Crystal; Symmetry; Case; Functional; Ionization potential (IP) [eV]; experimental value
Cu2O; Pn-3m; (111) surface, 7.3 Å film; GGA-PBEsol; 4.9; ionisation energy = 5.78 eV ((111) face, 90 K, 6 eV laser photoemission)
NaNbCl₆; P2₁/c; 2D form, 2 ML; r2SCAN+D3(BJ); 8.0; -
(11-20) GaAlNP surface; P3m1; 7.0 Å thick layer; GGA-PBEsol; 5.4; -
(10-10) 2H-GaSb surface; -; 14.9 Å thick layer; r²SCAN; 4.6; GaSb (F-43m): ionisation energy = 4.76 eV
(11-20) ScAlN₂ surface; P3m1; 6.7 Å thick layer; GGA-PBE; 4.4; -
PbO; Pmn2₁; 2D form, 4 ML; HSE06@PBE; 5.4; -
(001) scheelite-type AgReO₄ surface; -; 5.7 Å thick layer; r²SCAN; 7.3; -
(0001) α-quartz SiO₂ surface; P3₂21; 12.7 Å thick layer; PBEsol+D3(BJ); 8.4; SiO2 (amorphous): ionisation energy = 9.4 eV
(0001) corundum-type In₂O₃ surface; R-3c; 9.8 Å thick layer; LDA; 6.8; In2O3 (Ia-3): ionisation energy = 8.15 eV
(0001) corundum-type Ga₂O₃ surface; -; 9.0 Å thick layer; r²SCAN; 7.0; -
hexagonal WO3; P6/mmm; (11-20) surface, 12.3 Å film; HSEsol; 7.6; -
(010) Bi₂Sb₂Te₅Se surface; Cm; 6.4 Å thick layer; GGA-PBE; 4.7; -